ordered Sn0.625Ge0.375O in Cm, under 1 GPa pressure by HSE06@PBE => calculated band gap 2.09 eV
CoFePt2 intermetallic in P4/mmm by r²SCAN (remark: not the ground state) => calculated band gap 0.00 eV
IrGe in Pnma, +1% biaxial strain in the (001) plane, other dimensions held by WC => calculated band gap 0.00 eV [experiment: unstrained IrGe (Pnma): band gap 0 eV (a metal, no gap)]
PtSe2, sheet, +1% uniaxial strain in its plane, at right angles to a shortest lattice vector by HSEsol => calculated band gap 1.86 eV
Cs6OCl4 in R-3c by PBE => calculated band gap 2.33 eV
ScPb2TaO6 (scandium lead tantalum oxide) in Pmm2, ordered, space group Pmm2, 67% unlike pairs by PBEsol => calculated band gap 2.54 eV
Mo2N (molybdenum nitride) in R-3m, (0001) plane strained biaxially by -2.25%, remaining dimensions unchanged by PBEsol => calculated band gap 0.00 eV [experiment: unstrained Mo2N (phase not stated): band gap 0 eV (a metal, no gap)]
SnO in Pnma by HSE06 => calculated band gap 2.25 eV [experiment: SnO (P4/nmm): band gap 0.7 eV]